DFT results

Within r²SCAN, hexagonal Ba1 Si2 (P6/mmm) (biaxially strained by -2% in the (11$\bar{2}$0) plane) is found to have a lattice constant a of 4.079 Å, a c-axis length of 5.014 Å, a crystallographic density D$_{x}$ of 4.359 g cm⁻³, a mean nearest-neighbour (NN) spacing of 2.716 Å, a d$_{min}$(Ba–first shell) of 3.409 Å and a distance from Ba to its farthest first-shell neighbor of 3.480 Å. In experiments on unstrained Ba1 Si2 (P6/mmm), a = 4.39, c = 4.83 Å (diffraction). In experiments on unstrained Ba1 Si2 (orthorhombic Ba1 Si2 type, Pnma), the density is 3.54 g/cm³. Within r²SCAN, tetragonal Co4 Ni1 Sc5 (P4/mmm) is found to have a calculated electronic band gap of 0.00 eV. Cd2TlPN4 (Pmn21) was studied in r²SCAN, where its E$_{form}$ equals 0.04 eV/atom. Within r²SCAN, orthorhombic Al2 Co1 Y1 (Cmcm) is found to have a lowest optical phonon frequency at Γ (imaginary shown as negative) of 114.1 cm-1.